DFT results

Q: What does a hybrid's calculation of manganese's light (HSE06 ΔSCF on r²SCAN+U's structure, scaled to measurement) give for double perovskite CaSr₂TeO₆?
A: The energy of Mn²⁺'s emission is 2.283 eV.

Task: estimate the r²SCAN+rVV10 result for La2O (P4/mmm).
Answer: density 7.16 g/cm³, energy above competing phases 30 meV/atom, cohesive energy 5.83 eV/atom and states at Fermi level 0.97 per eV per atom

Task: estimate the r²SCAN result for Zn₂CaN₂ (P3̄m1) (elements: metals).
Answer: energy of the cheapest swap of two unlike atoms 3.09 eV

Q: What does r²SCAN+rVV10 give for Ga₄Mg₂Ge (I4/mmm)?
A: The calculated band gap is 0.0 eV.

Task: estimate the r²SCAN result for MgNi2Sb (Fm-3m).
Answer: formation energy -0.2 eV/atom

Task: estimate the r²SCAN result for Zr₁₁Sc (P6/mmm).
Answer: bulk modulus 86 GPa

Task: estimate the HSE result for Bi₂Si₃O₉ (P6₃/m).
Answer: calculated least direct gap 5.03 eV

Q: What does r²SCAN, of the electrons alone, at long wavelengths give for Hf₇SiO₁₆ (P1)?
A: The refractive index is 2.101 and the birefringence is 0.069.